Q: What does r²SCAN give for Ag4Al3 [I4mm] (+1.2% biaxial strain in the (001) plane)?
A: The E_strained − E_unstrained is 1.311 meV atom⁻¹ and the mean in-plane normal stress in the tension-positive convention is 0.910 GPa.

Q: What does PBEsol+DMFT give for FePd4Ni4 [C2/m] (-1% biaxial strain in the (100) plane)?
A: The computed energy band gap is 0.00 eV.

Task: estimate the optB86b-vdW result for C42H24N16S2 [P-1] (remark: doubtful: it includes the strain energy of another functional's geometry).
Answer: ΔEf 0.14 eV/atom

Task: estimate the TM result for Hf2FeSi [Pmmn].
Answer: magnetization M 0.17 Bohr magnetons per atom

Task: estimate the r2SCAN+D3(BJ) result for C10H8BCl2N2 [P-1] (at 1 GPa) (remark: doubtful: the cell isn't fully relaxed).
Answer: atomic volume 10.2 Å³/atom
Experimentally, C10H8BCl2N2 (P-1) at ambient pressure has a volume of 11.18 Å³/atom (100 K, diffraction).

Task: estimate the PBEsol result for Ni8Bi2P [Immm].
Answer: ΔEf -0.09 eV/atom

Q: What does HSE06 give for CuPS3 [P42/mnm] (at 4 GPa)?
A: The effective mass of electrons is 1.09 m0.

Task: estimate the PBEsol result for Ir2CoPdSi2 [P3m1] (-3% biaxial strain in the (0001) plane).
Answer: atomic volume 12.7 Å³/atom